Calculated properties

compound, symmetry, case, method, theoretical band gap [eV], measured
ordered ZnS₀.₅Te₀.₅(11-20) slab, "R3m, No. 160", film 6.1 angstroms in thickness, HSE06@PBE, 2.58, bulk ZnS0.5Te0.5 (alloy): band gap = 2.36 eV
24H-cadmium iodide, -, "2D slab, 3-layer slab", PBE0@PBE, 3.96, bulk CdI2 (phase not stated): band gap = 3.5 eV
BaSrCd2As4O14, P1, -, HSE06@PBE, 4.34, -
ordered Cd₀.₇₅Zn₀.₂₅S₀.₂₅Se₀.₇₅, "Cm, No. 8", -, hybrid DFT (HSE06), 1.74, -
wurtzite gallium arsenide(10-10) slab, -, film 10.4 angstroms in thickness, PBE0@PBE, 2.27, GaAs (phase not stated): band gap = 1.43 eV (low-temperature grown)
YAlO3, R-3c, -, HSE06@PBE, 6.97, -
zinc silicon nitride (ZnSiN₂), "P3m1, No. 156", "(11-20) slab, film 6.1 angstroms in thickness", PBE0@PBE, 3.40, -
tetragonal hafnia, -, -, HSE06@PBE, 6.43, HfO2 (phase not stated): band gap = 5.9 eV
PdPtSe2S2, P-1, "sheet, 2 layers", HSE06@PBE, 1.80, -
B2NP, R3m, -, HSE06@PBE, 1.15, -
rock-salt SrS, Fm-3m, -, SCAN, 2.91, band gap = 4.1 eV
ordered Sn₂.₅Ge₀.₅N₄, "Pm, No. 6", -, HSE06+D3(BJ)-ATM, 1.56, -
BiSbTe₃, "R3m, No. 160", "2D slab, 3-layer slab", HSE06@PBE, 0.56, -
In5GaSe6, Cm, -, r2SCAN+D3(BJ), 0.87, -
AuSn₂(001) slab, "I4/mmm, No. 139", film 19.4 angstroms in thickness, rev-vdW-DF2, 0.00, "bulk AuSn2 (Pbca): band gap = 0 eV (a metal, no gap)"
YFePt₄, "P-6m2, No. 187", -, DFT (r2SCAN), 0.00, -